MS2 run on Al₇As₄GaSb₄ (space group Cm), (100) plane strained biaxially by -1.5% finished: calculated E_g^dir = 0.842 eV
HSE06@PBE run on zinc(II) selenide (ZnSe) (space group P4₂/mnm) finished: calculated E_g^dir = 2.484 eV [observed: ZnSe (F-43m): band gap = 2.7 eV (bulk)]
DFT-PBE run on Ba2ScTaO6 (space group Pmm2) finished: calculated E_g^dir = 1.503 eV [observed: Ba2ScTaO6 (Fm-3m): band gap = 4.66 eV (powder, diffuse reflectance)]
r2SCANh run on AlN₂Sc (space group R-3m) finished: calculated E_g^dir = 3.801 eV